[GGA-PBEsol] LaTh₂ [I4/mmm]: resistivity at 300 K = 30.7 μΩ cm
[GGA-PBEsol] Hf₂Ge [I4/mcm]: resistivity at 300 K = 22.0 μΩ cm [measured: resistivity 40 μΩ cm (polycrystal, 293 K, four-probe)]
[GGA-PBEsol] CaRhZnH [P-6m2]: resistivity at 300 K = 7.6 μΩ cm
[r²SCAN] SrCaRh₄ [F-43m]: resistivity at 300 K = 94.2 μΩ cm
[GGA-PBEsol] ZrVSi [P4/nmm]: resistivity at 300 K = 20.2 μΩ cm
[r²SCAN] LiHfSiAs [P4/nmm]: resistivity at 300 K = 16.4 μΩ cm
[GGA-PBEsol] LiNiZnSi [F-43m]: resistivity at 300 K = 7.8 μΩ cm
[r²SCAN] LaIrP [I4₁md]: resistivity at 300 K = 99.7 μΩ cm
[r²SCAN] Ca₄Rh₃H₁₂ [Im-3m]: resistivity at 300 K = 3.8 μΩ cm
[r²SCAN] Zr₂B₂S [P-6m2]: resistivity at 300 K = 16.4 μΩ cm
[r²SCAN] ThIrGa [P-62m]: resistivity at 300 K = 52.5 μΩ cm
[GGA-PBEsol] ScZnGa2 [P4/mmm]: resistivity at 300 K = 9.4 μΩ cm